PBE run on cubic zinc sulfide finished: v_L (polycrystal) = 5.342 km s⁻¹, polycrystalline transverse sound velocity = 2.880 km s⁻¹, elastic-constant Debye temperature T_D = 351.6 K; vs experiment: longitudinal speed of sound 5.398 km/s (295 K, Voigt-Reuss-Hill average of measured elastic constants), transverse speed of sound 2.776 km/s (295 K, Voigt-Reuss-Hill average of measured elastic constants), Debye temperature 310 K (sphalerite)
rVV10 run on monoclinic Sc₄SeTe₅ in No. 8 finished: average layer-to-layer distance = 10.10 Å
PET-OMAD-S (machine-learned potential) run on trigonal Zn₃SeTe₂ (112̄0) in No. 156, 6.4 Å slab finished: E_surf = 0.33 J m-2
PBEsol run on rhombohedral In₂Ga₂AlAs₅ (112̄0) in No. 160, 8.2 Å slab finished: ionization energy = 5.05 eV
LDA run on Ti₂InN MAX phase, V_N[0] defect, 32-atom supercell, referenced to the pure elements finished: ΔE_f = 5.49 eV
PBE run on TiSTe in P3m1, sheet, 2 layers (remark: doubtful) finished: work function = 5.31 eV
PBE+D3(BJ) run on monoclinic SnSSe in No. 12, sheet, 2 ML finished: ionization energy = 6.07 eV
HSE06@PBE run on Sn2GeSi3N8 in Pm finished: theoretical largest spacing between adjacent energy levels near the Fermi level = 3.307 eV, theoretical energy of the lowest unoccupied state relative to the highest occupied state = 3.307 eV
HSE06@PBE run on perovskite magnesium metagermanate (001), 5.0 Å slab finished: theoretical minimum vertical band gap = 4.064 eV; vs experiment: bulk MgGeO3 (Pbca): optical gap 5.68 eV (polycrystal, 295 K, diffuse reflectance)
rVV10 run on orthorhombic HfO₂ (hafnium oxide) in No. 29, (100)-oriented surface, 5.2 Å slab (remark: doubtful: it includes the strain energy of another functional's geometry) finished: E_surf = 1.51 J m-2
r2SCAN run on trigonal Ge₃SSeTe in No. 156, S_Te[0] defect, cell size N_atoms = 24 finished: theoretical energy of the lowest unoccupied state relative to the highest occupied state = 0.122 eV
PET-OMat-S (machine-learned potential) run on MoPt2-type VPt₂ (010) in No. 71, 7.6 Å slab finished: E_surf = 2.54 J m-2
PBE run on orthorhombic Li₂S (lithium sulfide) in No. 71, V_Li[0] defect, 24-atom supercell at +3.6% equibiaxial strain parallel to (110), Li-rich growth conditions finished: ΔE_f = 3.31 eV
PBE run on trigonal CrPtTe₄ (101̄0) in No. 164, 13.7 Å slab finished: density of states N(E) averaged over approximately E_F ± 0.2 eV = 0.484 states/eV per atom, degree of spin polarisation around E_F = 17.81 %, largest atomic spin magnetic moment = 3.188 Bohr magnetons
LDA run on orthorhombic Ta₂O₅ (tantalum pentoxide) in No. 65, (010)-oriented surface, 6.4 Å slab finished: conduction band minimum below the vacuum level = 4.06 eV; vs experiment: Ta2O5 (phase not stated): electron affinity 3.3 eV
PBEsol run on rhombohedral Zr₂CSe in No. 166, Hf_Zr defect, 1 out of 14 (remark: doubtful) finished: density of states N(E) averaged over approximately E_F ± 0.4 eV = 0.311 states/eV per atom